DFT results

Calculations on In3P2As (C2221) with PET-OMat-S (machine-learned potential) yield a formation energy of -0.2 eV per atom.
With PW91, we obtain for hexagonal InTaSe2 (P-6m2) a formation energy of -0.7 eV per atom.
Calculations on rhombohedral Ag4MgSb2 (R-3m) with PET-MAD-S 1.6 (machine-learned potential) yield a formation energy of 0.0 eV per atom.
With PET-OMat-S (machine-learned potential), we obtain for trigonal VHf2Se6 (P-3m1) (remark: doubtful: it includes the strain energy of another functional's geometry) a formation energy of -1.1 eV per atom.
Calculations on cubic indium(I) sulfide (In2S) (Pn-3m) with DFT-PBE (remark: doubtful: it includes the strain energy of another functional's geometry) yield a formation energy of 0.3 eV per atom.
Calculations on tetragonal SnMgO2 (P4/nmm) with r2SCAN+rVV10 (remark: doubtful: it includes the strain energy of another functional's geometry) yield a formation energy of -2.0 eV per atom.
With RPBE, we obtain for tetragonal NbTiO4 (P-4m2) (remark: doubtful: it includes the strain energy of another functional's geometry) a formation energy of -2.6 eV per atom.
With DFT-PBEsol, we obtain for a sheet of HfSSe a formation energy of -1.5 eV per atom.
With PET-MAD-S 1.6 (machine-learned potential), we obtain for tetragonal In5CuSe8 (P-42m) a formation energy of -0.7 eV per atom.
Calculations on rhombohedral SbInSeTe2 (R3m) with PET-OMAD-S (machine-learned potential) (remark: doubtful: it includes the strain energy of another functional's geometry) yield a formation energy of -0.3 eV per atom.
Calculations on Hf2ZrNbO8 (Pmm2) with WC (remark: doubtful: it includes the strain energy of another functional's geometry) yield a formation energy of -3.3 eV per atom.
Calculations on trigonal GePbCSn (P3m1) with DFT (r2SCAN) (remark: doubtful: it includes the strain energy of another functional's geometry) yield a formation energy of 0.8 eV per atom.
With TPSS, we obtain for orthorhombic ordered In0.6Al0.4P0.4Sb0.6 (Imm2) (remark: doubtful: it includes the strain energy of another functional's geometry) a formation energy of -0.2 eV per atom.
Calculations on trigonal titanium trichloride (TiCl3) (P-31m) with rev-vdW-DF2 yield a formation energy of -1.8 eV per atom. As measured, TiCl3 (phase not stated) has a formation enthalpy of -172.3 kcal/mol, or -1.868 eV/atom (298 K, reduction equilibria).
Calculations on rhombohedral ScInO3 (R3c) with SevenNet-0 (machine-learned potential) yield a formation energy of -2.6 eV per atom.
With MACE-MPA-0 (machine-learned potential), we obtain for orthorhombic Ti4NbZr3Si8 (Pmm2) a formation energy of -0.5 eV per atom.
With PBE+D3(BJ), we obtain for orthorhombic ordered Mg0.75Hg0.25O (Cmmm) a formation energy of -2.2 eV per atom.
Calculations on tetragonal W3P (I-42m) with DFT (r2SCAN) yield a formation energy of -0.1 eV per atom.
With SevenNet-l3i5+D3(BJ) (machine-learned potential), we obtain for rhombohedral ordered Mg0.2Cd0.2Zn0.6O (R3m) a formation energy of -1.6 eV per atom.
Calculations on tetragonal SnTiS4 (I-4m2) with DFT (r2SCAN) (remark: doubtful: it includes the strain energy of another functional's geometry) yield a formation energy of -0.8 eV per atom.
Calculations on monoclinic Sn6In3CuAu2 (Cm) with MACE-MPA-0 (machine-learned potential) yield a formation energy of 0.0 eV per atom.
Calculations on NaBBr4 (Cmcm) with PBE+D3(BJ) (remark: doubtful: it relaxed to a cell whose proportions differ from the given one's by over 8%) yield a formation energy of -1.1 eV per atom.
Calculations on hexagonal Na6CSe (P-6m2) with AM05 yield a formation energy of 0.2 eV per atom.
Calculations on monoclinic MoSnTe4 (P2/m) with SevenNet-0 (machine-learned potential) (remark: doubtful: it includes the strain energy of another functional's geometry) yield a formation energy of -0.2 eV per atom.
Calculations on rhombohedral magnesium silicon arsenide (MgSiAs2) (R-3m) with DFT (r2SCAN) (remark: doubtful: it includes the strain energy of another functional's geometry) yield a formation energy of -0.2 eV per atom.
With PET-OMAD-S (machine-learned potential), we obtain for SrSi2 (P6/mmm) a formation energy of -0.4 eV per atom. When SrSi2 (I41/amd) is measured, the formation enthalpy is -120.9 kJ/mol, or -0.4177 eV/atom (298 K, Knudsen effusion mass spectrometry and weight loss).
With PET-MAD-S 1.6 (machine-learned potential), we obtain for trigonal Al6N2As3Sb (P3m1) a formation energy of -0.4 eV per atom.
With PBE+D3(BJ), we obtain for SbGaAs2 (P3m1) a formation energy of 0.1 eV per atom.
Calculations on rhombohedral PbSnSeTe (R3m) with DFT (r2SCAN) (remark: doubtful: it includes the strain energy of another functional's geometry) yield a formation energy of -0.4 eV per atom.
With DFT (r2SCAN), we obtain for rhombohedral RuBiO3 (R3m) (remark: doubtful: it includes the strain energy of another functional's geometry) a formation energy of -1.0 eV per atom.
Calculations on cubic Rh3V (Pm-3m) with DFT (r2SCAN) yield a formation energy of -0.4 eV per atom.
Calculations on orthorhombic TaWSi4 (Pmma) with DFT (r2SCAN) (remark: doubtful: it includes the strain energy of another functional's geometry) yield a formation energy of -0.1 eV per atom.